{"compound": "YAuSi", "space_group": "P-62m", "method": "PET-OMat-S (machine-learned potential)", "remark": "without LO-TO splitting", "highest-frequency Γ mode without LO–TO splitting [cm-1]": 282}
{"compound": "Y3NbRu4", "space_group": "P4/mmm", "system": "neutral Ru-site vacancy (V_Ru) (9-fold site), 32-atom cell", "method": "BEEF-vdW", "DOS near E_F (about ±0.4 eV) [states/eV per atom]": 0.648}
{"compound": "LaPd2O4", "space_group": "I41/a", "system": "neutral La vacancy, 28-atom cell, from the pure elements", "method": "DFT (r2SCAN)", "formation enthalpy [eV]": 12.54}
{"compound": "Ga2Al3N5", "space_group": "I4/mmm", "system": "(110) surface, 8.2 Å film", "method": "DFT (PBEsol)", "theoretical minimum vertical band gap [eV]": 1.920, "measured": "Al0.6Ga0.4N (alloy, wurtzite, P63mc): band gap 4.72 eV (film, 295 K, optical transmission)"}
{"compound": "Cd2Zn2S3Se", "space_group": "R3m", "method": "SevenNet-0 (machine-learned potential)", "incompressibility [GPa]": 57}
{"compound": "KRuTeO6", "space_group": "P312", "system": "(11-20) surface, 10.4 Å film", "method": "DFT (r2SCAN)", "remark": "not the ground state", "IP [eV]": 6.24}
{"compound": "Ru2CoNiAl4", "space_group": "I4/mmm", "system": "(100) slab, 10.4 Å film", "method": "DFT (r2SCAN)", "DOS near E_F (about ±0.2 eV) [states/eV per atom]": 0.581}
{"compound": "CoPt2Ni", "space_group": "R-3m", "system": "(10-10) slab, 7.7 Å film", "method": "DFT (PBEsol)", "magnetization M [μB/atom]": 0.83}